DFT results

face-centered cubic Ru was studied in PBEsol, where its B0 equals 342 GPa. Measurements on Ru (P63/mmc) find a bulk modulus of 320.8 GPa (300 K). Within r2SCAN, Ca2SnPbO6 (space group Fm-3m) is found to have an average volume per atom of 13.9 Å^3/atom. hexagonal Mg1 S1 (space group P6_3mc) (at 1.5 GPa) was studied in PBE, where its average volume per atom equals 23.0 Å^3/atom. When Mg1 S1 (Fm-3m) at ambient pressure is measured, the volume is 17.61 Å³/atom (diffraction). rhombohedral In1 Li1 Te2 (space group R3m) was studied in PET-OMat-S (machine-learned potential), where its ΔHf equals -0.59 eV atom⁻¹. Within PBE+D3(BJ), trigonal P2 Pd3 S8 (space group P-3m1) (-1.5% uniaxial strain along [1-100]) is found to have an average volume per atom of 22.1 Å^3/atom. In the lab, unstrained P2 Pd3 S8 (P-3m1) shows a volume of 22.54 Å³/atom (diffraction). tetragonal Ba1 O6 Pb1 Ti2 (space group P4mm) was studied in WC, where its computed min. direct gap equals 2.141 eV. cubic Cu2 Ni1 (space group Fm-3m) was studied in r2SCAN, where its average volume per atom equals 13.2 Å^3/atom. Within PET-OMat-S+D3(BJ) (machine-learned potential), tetragonal Cu1 H3 K1 (space group I4/mcm) (+1.2% uniaxial strain along [110]) (remark: doubtful: the cells may differ in a second way, such as a distortion that only some of them made, so their differences needn't come from the stated change; without LO-TO splitting) is found to have a highest phonon wavenumber at q = 0 (without LO–TO splitting) of 1533 1/cm. Within PBEsol, monoclinic H1 Ta1 V1 (space group Cm) is found to have a ΔHf of -0.18 eV atom⁻¹. monoclinic Ge3 Ni2 Pt2 Si1 (space group Pm) (-0.5% uniaxial strain along [001]) was studied in PBE, where its average volume per atom equals 15.1 Å^3/atom. Within PBEsol, Pd2InSb (space group P4/mmm) is found to have a ΔHf of -0.37 eV atom⁻¹. rhombohedral Ge5 N8 Si1 (space group R-3m) (+3% biaxial strain in the (0001) plane) was studied in PBE, where its lattice strain perpendicular to the (0001) planes equals -0.724 %. monoclinic C2 Ge2 Si3 Zr1 (space group Pm) was studied in LAK, where its D(E) averaged from about 0.2 eV below to about 0.2 eV above EF equals 0.062 states/eV per atom. Within SevenNet-l3i5 (machine-learned potential), orthorhombic C1 Ge7 (space group Amm2) is found to have a B0 of 64 GPa. Within LDA, orthorhombic Ge1 S2 Sn1 (space group Pmc2_1) is found to have a lowest ω_opt(Γ) (< 0 if imaginary) of 45.99 1/cm. A 2D slab of Cr1 Ge1 Te3 (+2.4% biaxial strain in its plane) was studied in PBE, where its E_vac − E_VBM equals 5.14 eV. GeBrI (space group P3m1) was studied in rev-vdW-DF2, where its elastic stiffness coefficient c33 equals 22.50 GPa and its elastic stiffness coefficient c44 equals 7.37 GPa. Within optB88-vdW, rhombohedral Mo1 Se1 Te1 (space group R3m) is found to have a CBM effective mass of 0.61 mₑ. orthorhombic B7 Ni4 Ta3 (space group Cmcm) was studied in PBE, where its net spin moment equals 0.00 μ_B/atom. Within PBE, a sheet of LaLuGeI2 is found to have a ΔHf of -1.28 eV atom⁻¹. tetragonal Al2 La1 O6 Y1 (space group I-42m) (+1.5% biaxial strain in the (001) plane) was studied in PBE, where its CBM effective mass equals 0.69 mₑ. cubic Li8 Mg1 Mn3 Ni4 (space group P-43m) was studied in PBE, where its net spin moment equals 0.76 μ_B/atom. hexagonal Al1 Ga1 In2 O6 (space group P-6m2) (-2.25% biaxial strain in the (0001) plane, other dimensions held) was studied in PBEsol, where its CBM effective mass equals 0.26 mₑ. hexagonal Co1 Ge1 Se7 Tb3 (space group P6_3) was studied in PBE, where its average volume per atom equals 23.5 Å^3/atom. Within GLLB-SC, Mo2S3Se (space group P3m1) (-2% uniaxial strain along [0001]) is found to have an orientationally averaged effective hole mass (harmonic average) of 0.714 mₑ. trigonal C1 Nb1 Si1 Sn1 (space group P3m1) was studied in r2SCAN, where its average volume per atom equals 16.9 Å^3/atom. tetragonal K1 La1 O6 Sn2 (space group P4/mmm) (+3% uniaxial strain along [001]) was studied in SevenNet-l3i5+D3(BJ) (machine-learned potential), where its total energy per atom referenced to zero strain equals 8.545 meV atom⁻¹ and its σ (uniaxial, tension positive) equals 6.440 GPa. Within PBEsol0, monoclinic Cd1 Mn1 Te2 (space group Cm) (+1.5% biaxial strain in the (001) plane) (remark: doubtful: the step to a band edge, which was taken from another method's bands, may not hold here) is found to have a computed band gap Eg of 2.67 eV. Experimentally, unstrained Cd1 Mn1 Te2 (alloy, F-43m) has a band gap of 2.2 eV (293 K, optical absorption edge). Within PBEsol, theta-Al2O3 (+2% uniaxial strain along [001], other dimensions held) (remark: without LO-TO splitting) is found to have a highest phonon wavenumber at q = 0 (without LO–TO splitting) of 789 1/cm. As measured, unstrained Al2O3 (corundum, R-3c) has a highest zone-centre phonon of 751 cm⁻¹ (ceramic, Raman backscattering). Within LDA, Ru2NiCu (space group R3m) (remark: doubtful: it includes the strain energy of another functional's geometry) is found to have a ΔHf of 0.17 eV atom⁻¹. monoclinic Ba1 Cr2 Ga2 O7 (space group C2/c) was studied in PBE+U, where its a-axis length equals 14.07 Å, its lattice parameter b equals 9.516 Å, its c-axis lattice parameter equals 5.896 Å and its β (conventional cell) equals 103.1 deg. Within PBE, Pb2SbNbO6 (space group Amm2) (remark: doubtful) is found to have a c-axis lattice parameter of 7.624 Å.